Relaxed structures from a DFT study of Co on Ti's site in TiO2 (P42/mnm)

They can include metastable forms and reference structures, such as a clean host or a free molecule. Learned potentials proposed many of the starting structures, and made any amorphous part.

A periodic cell (CoO52Ti25, net moment 3 μB), relaxed in DD-RSH-CAM with forces of up to 0.15 eV/Å left:
78
Lattice="9.1927 0 -2.9531 0 4.5963 -8.8593 4.5963 9.1927 0" pbc="T T T"
O 8.305 5.483 -10.332
Ti 6.882 6.912 -10.349
O 10.086 8.305 -10.335
O 8.304 10.082 -10.334
Ti 11.51 11.51 -10.346
O 10.081 12.898 -10.338
Co 0.002 4.596 -8.858
Ti 4.606 4.592 -8.859
Ti 9.19 4.589 -8.875
O 1.419 6.013 -8.858
O 6.014 6 -8.866
O 10.606 6.006 -8.859
O 3.191 7.785 -8.86
O 7.788 7.778 -8.863
Ti 9.218 9.198 -8.859
O 6.006 10.597 -8.858
O 10.598 10.596 -8.854
O 7.792 12.38 -8.859
O 12.379 12.377 -8.86
Ti 4.582 9.181 -8.849
O 0.884 3.701 -7.378
O 5.491 3.706 -7.379
O 3.715 5.487 -7.384
O 8.303 5.483 -7.384
Ti 2.283 6.878 -7.387
Ti 6.906 6.9 -7.389
O 5.488 8.3 -7.384
O 10.083 8.302 -7.381
O 3.709 10.078 -7.381
O 8.303 10.081 -7.381
O 12.904 10.081 -7.381
Ti 6.911 11.469 -7.389
Ti 11.491 11.479 -7.381
O 3.186 3.19 -5.909
O 7.789 3.179 -5.9
Ti 4.602 4.61 -5.912
Ti 9.204 4.609 -5.915
O 6.005 6.004 -5.903
O 10.6 6.002 -5.908
O 3.194 7.787 -5.903
O 7.787 7.784 -5.907
Ti 4.587 9.182 -5.897
Ti 9.194 9.179 -5.899
O 6.005 10.609 -5.911
O 10.608 10.598 -5.902
Ti 2.305 2.308 -4.432
Ti 6.882 2.319 -4.423
O 0.888 3.708 -4.431
O 5.49 3.709 -4.43
O 10.084 3.71 -4.43
O 3.71 5.487 -4.43
O 8.305 5.488 -4.428
Ti 2.303 6.893 -4.43
Ti 6.888 6.89 -4.424
Ti 11.51 6.907 -4.426
O 5.491 8.305 -4.427
O 10.078 8.302 -4.427
O 8.302 10.083 -4.432
O 12.91 10.087 -4.435
O 1.413 1.411 -2.951
O 6.002 1.409 -2.952
O 3.195 3.193 -2.957
O 7.787 3.192 -2.954
Ti 4.578 4.589 -2.95
Ti 9.212 4.604 -2.963
O 10.602 6.003 -2.952
O 3.187 7.782 -2.953
O 12.374 7.776 -2.954
Ti 9.186 9.195 -2.952
O 6.005 6.01 -2.947
O 7.779 7.789 -2.945
Ti 4.606 9.197 -2.937
O 3.712 0.891 -1.473
Ti 2.284 2.279 -1.468
O 5.489 3.706 -1.478
O 3.707 5.484 -1.476
Ti 6.915 6.869 -1.462
O 5.487 8.307 -1.48

A periodic cell (CoO52Ti25, net moment 5 μB), relaxed in DD-RSH-CAM with forces of up to 0.16 eV/Å left:
78
Lattice="9.1927 0 -2.9531 0 4.5963 -8.8593 4.5963 9.1927 0" pbc="T T T"
Ti 6.946 6.848 -10.351
O 8.315 5.473 -10.335
O 10.083 8.302 -10.332
O 8.305 10.079 -10.336
Ti 11.498 11.513 -10.345
O 10.085 12.894 -10.332
Ti 4.624 4.572 -8.865
Ti 9.191 4.583 -8.889
O 1.437 6.035 -8.86
O 6.016 5.997 -8.865
O 10.601 6.018 -8.853
O 3.202 7.792 -8.858
O 7.789 7.774 -8.864
Ti 4.638 9.141 -8.872
O 6.008 10.605 -8.855
O 7.788 12.384 -8.855
O 12.379 12.377 -8.853
Co 4.635 13.751 -8.851
Ti 9.19 9.229 -8.85
O 10.599 10.593 -8.845
O 5.48 3.712 -7.373
O 3.704 5.49 -7.385
O 8.307 5.48 -7.368
Ti 2.267 6.903 -7.392
Ti 6.919 6.885 -7.394
Ti 11.481 6.915 -7.388
O 5.492 8.301 -7.393
O 10.084 8.307 -7.378
O 3.715 10.085 -7.384
O 8.309 10.075 -7.375
O 12.917 10.071 -7.387
Ti 6.864 11.512 -7.373
Ti 11.519 11.451 -7.365
O 0.927 3.673 -7.298
Ti 4.557 9.222 -5.954
O 3.196 3.186 -5.882
O 7.781 3.185 -5.893
Ti 9.227 4.592 -5.928
Ti 4.56 4.655 -5.946
O 6.006 5.999 -5.907
O 10.601 6.007 -5.912
O 3.191 7.798 -5.906
O 7.795 7.774 -5.908
Ti 9.175 9.184 -5.912
O 6.017 10.588 -5.893
O 10.599 10.607 -5.888
O 5.504 8.281 -4.454
O 8.275 0.921 -4.432
Ti 2.305 2.311 -4.434
Ti 6.753 2.445 -4.43
O 0.892 3.698 -4.417
O 5.464 3.741 -4.429
O 10.091 3.709 -4.426
O 3.696 5.514 -4.429
O 8.303 5.48 -4.425
Ti 6.948 6.821 -4.429
Ti 11.482 6.923 -4.41
O 10.078 8.3 -4.428
O 8.3 10.077 -4.421
O 6.007 1.41 -2.966
O 3.188 3.195 -2.96
O 7.786 3.183 -2.966
O 6.005 6.01 -2.954
O 7.79 7.779 -2.957
O 12.35 7.759 -2.951
Ti 4.721 9.083 -3.042
Ti 9.175 9.198 -2.96
O 1.39 1.392 -2.928
Ti 4.533 4.636 -2.92
Ti 9.22 4.585 -2.947
O 10.591 5.994 -2.948
O 3.196 7.815 -2.928
O 3.717 0.887 -1.479
Ti 2.3 2.279 -1.455
O 5.482 3.714 -1.49
O 3.705 5.49 -1.475
Ti 6.894 6.895 -1.462
O 5.491 8.299 -1.48

A periodic cell (CoO52Ti25, charge +1, net moment 6 μB), relaxed in HSE06 with forces of up to 0.12 eV/Å left:
78
Lattice="9.1927 0 -2.9531 0 4.5963 -8.8593 4.5963 9.1927 0" pbc="T T T"
Ti 6.926 6.867 -10.352
O 8.305 5.488 -10.348
O 10.09 8.296 -10.336
O 8.309 10.079 -10.324
Ti 11.485 11.528 -10.347
O 10.084 12.894 -10.335
Ti 4.654 4.549 -8.855
Co 0.003 4.595 -8.859
O 1.431 6.021 -8.862
O 6.011 6 -8.863
O 10.593 5.98 -8.876
O 3.201 7.79 -8.861
O 7.795 7.78 -8.86
Ti 4.608 9.159 -8.891
Ti 9.258 9.169 -8.873
O 12.413 12.392 -8.879
Ti 9.067 4.7 -8.769
O 6.004 10.597 -8.848
O 10.609 10.59 -8.842
O 7.791 12.382 -8.85
O 0.921 3.677 -7.384
O 5.493 3.71 -7.376
O 3.709 5.492 -7.391
O 8.287 5.498 -7.353
Ti 2.291 6.873 -7.403
Ti 6.854 6.962 -7.392
O 5.49 8.305 -7.389
O 10.097 8.282 -7.38
O 3.7 10.083 -7.391
O 8.328 10.059 -7.378
O 12.913 10.08 -7.386
Ti 7.018 11.356 -7.384
Ti 11.525 11.435 -7.35
O 3.18 3.196 -5.91
O 7.794 3.181 -5.893
Ti 9.271 4.558 -5.861
Ti 4.582 4.663 -5.948
O 5.996 6.005 -5.905
O 10.603 5.998 -5.906
O 3.19 7.791 -5.907
O 7.797 7.784 -5.907
Ti 9.212 9.126 -5.863
Ti 4.52 9.232 -5.947
O 5.999 10.608 -5.919
O 10.613 10.592 -5.902
Ti 2.27 2.351 -4.462
O 5.506 8.29 -4.459
O 8.276 0.918 -4.427
Ti 6.776 2.433 -4.427
O 0.88 3.709 -4.426
O 5.466 3.729 -4.435
O 10.092 3.707 -4.42
O 3.696 5.507 -4.433
O 8.303 5.484 -4.423
Ti 6.937 6.829 -4.422
Ti 2.304 6.891 -4.429
Ti 11.503 6.914 -4.408
O 10.083 8.297 -4.421
O 8.3 10.079 -4.436
O 6.002 1.407 -2.962
O 3.184 3.199 -2.971
O 7.788 3.191 -2.965
O 5.998 6.009 -2.952
O 10.592 5.999 -2.951
O 7.782 7.789 -2.95
O 12.361 7.768 -2.95
Ti 4.732 9.084 -3.036
Ti 9.139 9.238 -2.955
O 1.38 1.397 -2.933
Ti 4.541 4.614 -2.934
Ti 9.186 4.63 -2.918
O 3.2 7.809 -2.936
O 3.709 0.896 -1.477
Ti 2.309 2.261 -1.464
O 5.481 3.712 -1.489
O 3.703 5.492 -1.476
Ti 6.876 6.911 -1.458
O 5.488 8.301 -1.463

A periodic cell (CoO52Ti25, net moment 5 μB), relaxed in HSE06 with forces of up to 0.17 eV/Å left:
78
Lattice="9.1927 0 -2.9531 0 4.5963 -8.8593 4.5963 9.1927 0" pbc="T T T"
O 8.308 5.482 -10.349
Ti 6.945 6.851 -10.35
O 10.086 8.299 -10.333
O 8.302 10.082 -10.336
Ti 11.506 11.514 -10.345
O 10.088 12.89 -10.332
Ti 4.633 4.564 -8.861
Ti 9.19 4.581 -8.898
O 1.431 6.027 -8.86
O 6.013 5.994 -8.863
O 3.201 7.793 -8.855
O 7.793 7.779 -8.862
Ti 4.642 9.13 -8.874
O 6.007 10.597 -8.855
O 7.793 12.383 -8.857
O 12.382 12.385 -8.852
O 10.595 6.013 -8.85
Ti 9.188 9.239 -8.849
O 10.599 10.591 -8.845
O 5.483 3.708 -7.371
O 3.706 5.491 -7.383
O 8.306 5.481 -7.377
Ti 2.263 6.899 -7.39
Ti 6.924 6.884 -7.394
Ti 11.479 6.915 -7.388
O 5.496 8.296 -7.387
O 10.086 8.306 -7.375
O 3.71 10.087 -7.381
O 8.306 10.08 -7.375
O 12.911 10.078 -7.385
Ti 6.852 11.521 -7.379
Ti 11.523 11.45 -7.363
O 0.921 3.679 -7.324
Ti 4.555 9.222 -5.956
O 3.198 3.188 -5.884
O 7.793 3.18 -5.896
Ti 9.233 4.592 -5.932
Ti 4.565 4.652 -5.945
O 6.004 5.997 -5.906
O 10.6 6.004 -5.911
O 3.194 7.797 -5.903
O 7.797 7.78 -5.907
Ti 9.174 9.181 -5.913
O 6.013 10.587 -5.894
O 10.604 10.598 -5.891
O 8.28 0.916 -4.421
Ti 2.31 2.311 -4.436
Ti 6.766 2.434 -4.427
O 0.893 3.695 -4.426
O 5.473 3.731 -4.427
O 10.094 3.706 -4.429
O 3.693 5.516 -4.428
O 8.302 5.481 -4.427
Ti 6.945 6.819 -4.427
Ti 11.48 6.927 -4.408
O 5.505 8.283 -4.448
O 10.08 8.298 -4.425
O 8.296 10.081 -4.419
O 6.007 1.404 -2.96
O 3.191 3.196 -2.961
O 7.794 3.185 -2.96
O 6 6.01 -2.951
O 7.788 7.785 -2.952
O 12.357 7.764 -2.951
Ti 4.714 9.09 -3.042
Ti 9.167 9.202 -2.956
O 1.384 1.393 -2.925
Ti 4.528 4.64 -2.923
Ti 9.227 4.583 -2.948
O 10.591 5.995 -2.945
O 3.196 7.819 -2.926
O 3.715 0.892 -1.476
Ti 2.301 2.272 -1.454
O 5.484 3.713 -1.488
O 3.701 5.49 -1.473
Ti 6.896 6.892 -1.458
O 5.488 8.299 -1.465
Co 4.614 9.176 -0.021

A periodic cell (CoO52Ti25, charge +1, net moment 2 μB), relaxed in DD-RSH-CAM with forces of up to 0.19 eV/Å left:
78
Lattice="9.1927 0 -2.9531 0 4.5963 -8.8593 4.5963 9.1927 0" pbc="T T T"
O 8.27 5.531 -10.261
Ti 6.923 6.878 -10.333
O 10.097 8.28 -10.334
O 8.337 10.057 -10.33
Ti 11.503 11.515 -10.344
O 10.088 12.909 -10.332
Ti 4.612 4.605 -8.863
O 1.395 5.957 -8.866
O 10.603 5.97 -8.864
O 3.177 7.767 -8.867
Ti 4.559 9.208 -8.893
O 6.012 10.6 -8.863
O 10.61 10.605 -8.865
O 7.788 12.371 -8.865
O 12.402 12.403 -8.878
Ti 9.078 4.695 -8.762
O 5.99 6.017 -8.84
O 7.789 7.795 -8.838
Ti 9.299 9.104 -8.847
O 5.485 3.714 -7.39
O 3.7 5.476 -7.381
Ti 2.308 6.846 -7.392
Ti 6.859 6.952 -7.378
O 5.484 8.305 -7.393
O 10.11 8.284 -7.375
O 3.703 10.087 -7.398
O 8.335 10.057 -7.389
O 12.881 10.105 -7.432
Ti 7.022 11.356 -7.389
Ti 11.425 11.53 -7.372
O 0.914 3.682 -7.341
O 8.289 5.511 -7.341
Ti 4.595 9.168 -5.961
O 3.185 3.179 -5.911
O 7.774 3.206 -5.916
Ti 4.612 4.626 -5.888
Ti 9.204 4.584 -5.86
O 5.992 6.014 -5.896
O 10.615 6.011 -5.896
O 3.187 7.77 -5.915
O 7.782 7.795 -5.897
O 6.009 10.602 -5.922
O 10.594 10.611 -5.929
Ti 9.202 9.164 -5.85
Ti 2.266 2.353 -4.457
O 5.469 8.319 -4.457
O 12.86 10.121 -4.503
Ti 6.926 2.284 -4.428
O 0.877 3.711 -4.401
O 5.473 3.717 -4.432
O 10.082 3.697 -4.426
O 3.706 5.484 -4.429
O 8.315 5.486 -4.406
Ti 2.334 6.855 -4.42
Ti 6.854 6.932 -4.404
Ti 11.515 6.896 -4.424
O 10.096 8.309 -4.426
O 8.31 10.078 -4.431
Ti 4.503 9.309 -3.058
O 3.18 3.177 -2.954
Ti 4.621 4.545 -2.953
Ti 9.207 4.597 -2.976
O 10.616 6.014 -2.953
O 12.423 7.806 -2.954
Ti 9.189 9.22 -2.953
Co 9.103 0.089 -2.949
O 1.394 1.378 -2.942
O 6.006 1.414 -2.946
O 7.79 3.188 -2.95
O 6.009 6.004 -2.944
O 3.223 7.787 -2.945
O 7.785 7.784 -2.942
O 3.704 0.887 -1.479
Ti 2.307 2.26 -1.478
O 5.475 3.714 -1.473
O 3.704 5.49 -1.477
Ti 7.025 6.767 -1.47
O 5.513 8.275 -1.522

A periodic cell (CoO52Ti25, net moment 1 μB), relaxed in DD-RSH-CAM with forces of up to 0.19 eV/Å left:
78
Lattice="9.1927 0 -2.9531 0 4.5963 -8.8593 4.5963 9.1927 0" pbc="T T T"
O 8.313 5.479 -10.348
Ti 6.905 6.886 -10.349
O 10.086 8.308 -10.34
O 8.312 10.087 -10.337
Ti 11.514 11.508 -10.327
O 10.085 12.903 -10.337
Co 0.002 4.596 -8.858
Ti 4.603 4.6 -8.857
Ti 9.192 4.588 -8.883
O 1.376 5.972 -8.858
O 6.017 6 -8.866
O 10.596 6 -8.855
O 3.164 7.756 -8.861
O 7.791 7.779 -8.866
Ti 9.198 9.2 -8.864
O 6.005 10.591 -8.859
O 10.609 10.609 -8.862
O 7.786 12.375 -8.86
O 12.392 12.389 -8.855
Ti 4.588 9.179 -8.849
O 0.881 3.713 -7.396
O 5.487 3.705 -7.378
O 3.709 5.483 -7.385
O 8.303 5.49 -7.382
Ti 2.278 6.875 -7.378
Ti 6.905 6.897 -7.389
O 5.481 8.296 -7.385
O 10.088 8.306 -7.382
O 3.708 10.077 -7.381
O 8.308 10.083 -7.385
O 12.895 10.081 -7.381
Ti 6.888 11.489 -7.397
Ti 11.494 11.481 -7.375
O 3.179 3.187 -5.911
O 7.793 3.182 -5.898
Ti 4.606 4.604 -5.901
Ti 9.197 4.601 -5.925
O 6.007 6.004 -5.904
O 10.609 6.012 -5.899
O 3.185 7.777 -5.912
O 7.785 7.785 -5.907
Ti 4.592 9.19 -5.886
Ti 9.193 9.186 -5.909
O 6 10.607 -5.914
O 10.614 10.601 -5.9
Ti 2.303 2.304 -4.44
Ti 6.907 2.298 -4.415
O 0.897 3.709 -4.432
O 5.485 3.706 -4.427
O 10.085 3.712 -4.429
O 3.704 5.485 -4.429
O 8.312 5.493 -4.427
Ti 2.304 6.893 -4.43
Ti 6.889 6.894 -4.425
Ti 11.514 6.908 -4.436
O 5.49 8.299 -4.429
O 10.084 8.306 -4.427
O 8.305 10.085 -4.433
O 12.912 10.076 -4.415
O 1.401 1.4 -2.956
O 6.007 1.413 -2.951
O 7.789 3.197 -2.953
Ti 9.206 4.605 -2.961
O 10.63 6.033 -2.95
O 3.197 7.788 -2.958
O 12.416 7.817 -2.952
Ti 9.188 9.186 -2.953
O 3.184 3.18 -2.949
Ti 4.598 4.588 -2.947
O 6.002 6.009 -2.945
O 7.777 7.79 -2.946
Ti 4.607 9.196 -2.925
O 3.707 0.886 -1.475
Ti 2.281 2.282 -1.487
O 5.479 3.703 -1.475
O 3.707 5.481 -1.473
Ti 6.893 6.893 -1.463
O 5.479 8.31 -1.463

A periodic cell (CoO52Ti25, net moment 3 μB), relaxed in DD-RSH-CAM with forces of up to 0.12 eV/Å left:
78
Lattice="9.1927 0 -2.9531 0 4.5963 -8.8593 4.5963 9.1927 0" pbc="T T T"
Ti 6.963 6.848 -10.361
O 8.317 5.474 -10.338
O 10.082 8.306 -10.334
O 8.307 10.083 -10.332
Ti 11.514 11.507 -10.346
O 10.088 12.896 -10.331
Ti 4.677 4.576 -8.858
O 1.435 6.032 -8.86
O 6.011 5.992 -8.862
O 10.602 6.021 -8.852
O 3.201 7.79 -8.857
O 7.782 7.771 -8.865
Ti 4.622 9.147 -8.908
O 6.007 10.607 -8.857
O 7.783 12.383 -8.858
Ti 9.172 4.6 -8.849
Ti 9.222 9.262 -8.849
O 10.601 10.593 -8.847
O 12.379 12.38 -8.849
Co 4.643 13.748 -8.837
O 5.467 3.725 -7.372
O 3.699 5.497 -7.38
O 8.312 5.481 -7.38
Ti 2.29 6.881 -7.39
Ti 6.926 6.916 -7.404
Ti 11.474 6.93 -7.393
O 5.495 8.298 -7.386
O 10.089 8.309 -7.377
O 3.715 10.088 -7.379
O 8.311 10.076 -7.375
O 12.915 10.077 -7.384
Ti 6.841 11.543 -7.393
O 0.925 3.675 -7.306
Ti 11.582 11.428 -7.342
Ti 4.584 9.209 -5.973
O 3.192 3.19 -5.88
O 7.783 3.183 -5.895
Ti 4.555 4.628 -5.948
Ti 9.238 4.607 -5.894
O 6.007 6 -5.901
O 10.598 6.009 -5.907
O 3.19 7.799 -5.904
O 7.792 7.779 -5.915
Ti 9.14 9.189 -5.925
O 6.014 10.587 -5.893
O 10.596 10.606 -5.895
O 5.503 8.281 -4.45
O 12.865 10.122 -4.454
Ti 2.284 2.313 -4.441
Ti 6.736 2.414 -4.43
O 0.889 3.697 -4.419
O 5.462 3.736 -4.43
O 10.084 3.714 -4.426
O 3.694 5.513 -4.422
O 8.304 5.479 -4.43
Ti 6.911 6.79 -4.434
Ti 11.46 6.945 -4.41
O 10.08 8.301 -4.426
O 8.295 10.078 -4.423
O 6.007 1.41 -2.966
O 3.183 3.195 -2.96
O 7.79 3.182 -2.961
O 6.005 6.012 -2.956
O 12.353 7.763 -2.952
Ti 4.723 9.071 -3.025
Ti 9.15 9.174 -2.966
O 1.391 1.392 -2.93
Ti 4.507 4.627 -2.936
Ti 9.232 4.565 -2.938
O 10.596 6 -2.947
O 3.196 7.815 -2.929
O 7.792 7.786 -2.95
O 3.71 0.892 -1.482
Ti 2.323 2.242 -1.456
O 5.478 3.717 -1.484
O 3.704 5.489 -1.472
Ti 6.921 6.888 -1.459
O 5.487 8.304 -1.476
